Computed values

Compound  Symmetry  System  Functional  Remark  Result  lab value
MoSSe  P-6m2  -  GLLB-SC  -  electron effective mass 0.59 m_e  -
In2GeO2  C2/c  -  DFT (PBE)  -  formation energy -0.67 eV/atom  -
HgPNI2  Amm2  -  rev-vdW-DF2  -  volume 31.5 Å³/atom  -
ZrTi2O6  C2  -0.75% biaxial strain in the (100) plane  CHGNet 0.3.0 (machine-learned potential)  -  volume 21.6 Å³/atom  -
TiMoAl4  Amm2  -  r2SCAN meta-GGA  -  formation energy -0.34 eV/atom  -
BaSb2O6  P-31m  -3.6% biaxial strain in the (11-20) plane, other dimensions held  DFT (PBEsol)  -  calculated smallest direct gap 3.472 eV  -
ordered AuBr0.5I0.5  Amm2  +2% biaxial strain in the (010) plane, other dimensions held  PBE+D3  doubtful: it includes the strain energy of another functional's geometry  energy relative to the unstrained cell 6.533 meV/atom  -
Sr2ZrPbO6  P4/mmm  -  DFT (PBE)  doubtful  hole mass (harmonic mean over directions) 1.262 m_e  -
cubic BTO  -  +3% biaxial strain in the (001) plane, other dimensions held  HSE03  -  calculated smallest direct gap 2.791 eV  unstrained BaTiO3 (Pm-3m): band gap = 3.41 eV (thermal gap from high-temperature equilibrium conductivity (above 600 C), conductivity minimum vs PO2)
ordered Cd0.5Hg0.5Te  P3m1  +1% uniaxial strain along [11-20], other dimensions held  PET-OMAD-S (machine-learned potential)  without LO-TO splitting  highest zone-center phonon 140 cm-1  -
CoPd  Imma  -  DFT (PBE)  -  density of states within about 0.4 eV of the Fermi level 1.232 states/eV per atom; spin polarisation near the Fermi level -74.02 %; largest spin moment on one atom 1.912 μB; energy relative to the R-3m order -10.73 meV/atom  CoPd (phase not stated): ordered moment = 1.97 μB (for Co, neutron diffraction)
Mo4S4SeTe3  Cm  +0.8% biaxial strain in the (100) plane  SevenNet-l3i5+D3(BJ) (machine-learned potential)  -  energy relative to the unstrained cell 1.383 meV/atom; mean in-plane stress, positive in tension 1.382 GPa  -
MnCoPtPd  Pmm2  -  DFT (PBE)  -  formation energy -0.16 eV/atom  -
ordered Si0.125Ge0.875  P-43m  -  GW (G0W0@PBE)  -  calculated smallest direct gap 0.942 eV  -
Na2Zn2CSe  P4mm  +3% uniaxial strain along [110], other dimensions held  DFT (PBEsol)  -  mean distance to the nearest neighbour 2.446 Å; shortest distance from Se to its first shell of neighbours 2.792 Å; longest distance from Se to its first shell of neighbours 2.871 Å  -
thortveitite-type indium disilicate  -  +2.4% uniaxial strain along [100], other dimensions held  HSE06@PBE  -  calculated band gap 4.50 eV  -
ordered CoSi0.5Ge0.5  P4/mmm  -  DFT (PBEsol)  -  volume 11.3 Å³/atom  -
Ta2O5  Cmmm  -  DFT (PBE)  without LO-TO splitting  highest zone-center phonon 833 cm-1  -
NbNi3  Pm-3m  at 7.5 GPa  DFT (PBEsol)  -  elastic constant C12 226.4 GPa; elastic constant C44 25.65 GPa; largest spin moment on one atom 0.097 μB; Poisson's ratio (Hill average) 0.437; longitudinal speed of sound in a polycrystal 5.661 km/s; transverse speed of sound in a polycrystal 1.895 km/s  -
CdZnSnO4  Imma  -  PBE+D3(BJ)  doubtful  hole mass (harmonic mean over directions) 2.004 m_e  -
W3Ag  P2/m  -  DFT (PBE)  -  formation energy 0.47 eV/atom  -
delta-titanium hydride  -  at 3 GPa  MACE-MPA-0 (machine-learned potential)  -  volume 7.0 Å³/atom  TiH2 (Fm-3m) at ambient pressure: volume = 7.25 Å³/atom (diffraction)
InB2P3  R3  +2% biaxial strain in the (11-20) plane  DFT (PBEsol)  doubtful: the gap is so narrow that the bands may be inverted  electron effective mass 0.39 m_e  -
L12 Fe3Ga  Pm-3m  -0.8% uniaxial strain along [001]  LAK  -  calculated band gap 0.00 eV  -